DFT results

compound, space group, system, method, remark, result, measured
Ni4Al3Sn, Im-3m, -, LDA, -, DOS within ~0.2 eV of EF 0.343 states/eV per atom, -
YVO3, P63/mmc, -, PBEsol, -, DOS within ~0.2 eV of EF 0.342 states/eV per atom; spin polarization ratio near the Fermi energy 54.51 %; maximum atom-resolved spin moment 1.570 Bohr magnetons; structural energy difference relative to the Pnma form 105.9 meV/atom, "YVO3 (phase not stated): ordered moment 1 μB (for V, C-type phase between 77 and 116 K, noncollinear, neutron scattering)"
EuBi3, P4/mmm, -0.75% equibiaxial strain in (001), PET-OMat-S (machine-learned potential), -, strain energy 0.651 meV/atom; average of the two in-plane principal stresses (tension taken as positive) -0.492 GPa, -
ordered Sn0.5Si2Ge1.5C, Cm, +2% equibiaxial strain in (001), MACE-MPA-0 (machine-learned potential), -, strain energy 5.239 meV/atom; average of the two in-plane principal stresses (tension taken as positive) 2.305 GPa, -
BaCoFeAs2, I-4m2, +2% equibiaxial strain in (001), PBEsol, -, atomic volume 19 Å³/atom, -
yttrium niobate, P2_1/c, -1.2% equibiaxial strain in (001), r2SCAN, -, atomic volume 13 Å³/atom, unstrained YNbO4 (C2/c): volume 12.36 Å³/atom (diffraction)
Cr2Mn2Sb2O9, P-3c1, -, PBE+U, -, magnetization M 1.0 μB per atom, -
SnGe5S3Se3, -, sheet, PBEsol, "doubtful: the k-points may have missed a band edge, or a crossing of bands", electron effective mass m* 0.18 m_e, -
Sr3AsSb, Pm-3m, at 1.5 GPa, PBEsol, doubtful: the gap is so narrow that the bands may be inverted, mh* (harmonic average over directions) 0.071 m_e, -
Mo2P3F3, Cmmm, at 3 GPa, r2SCAN, -, first-shell Mo bond distance (max.) 2.324 angstrom; ΔV/V0 -2.686 %, -
rock-salt cesium bromide, Fm-3m, -, PBEsol, without LO-TO splitting, highest optical phonon frequency at Γ 72 cm⁻¹, CsBr (Pm-3m): highest zone-centre phonon 76.39 cm⁻¹ (measured phonon dispersion)
LiAgCl2, R-3m, +1.6% [1-100] uniaxial strain, SevenNet-l3i5 (machine-learned potential), -, strain energy 0.449 meV/atom; uniaxial stress (tension positive) 0.448 GPa, -
sodium thioantimonate, I-43m, -, PBEsol, without LO-TO splitting, highest optical phonon frequency at Γ 370 cm⁻¹, -
La3Ag3Si2Ge, P-6, "(0001)-plane biaxial strain: +1%, cell clamped out of plane", r2SCAN, -, strain energy 2.119 meV/atom; average of the two in-plane principal stresses (tension taken as positive) 1.542 GPa, -
Ga3PAs2, Cm, Imm2 ordering, r2SCAN, -, atomic volume 22 Å³/atom, -
CGeSi10, Cm, -, PBE, -, D_calc 2.694 g/cc; mean nearest-neighbor separation 2.228 angstrom; unit-cell parameter a 19.53 angstrom; unit-cell edge length b 3.754 angstrom; lattice constant c 6.520 angstrom; angle β between the conventional lattice vectors a and c 109.5 degrees, -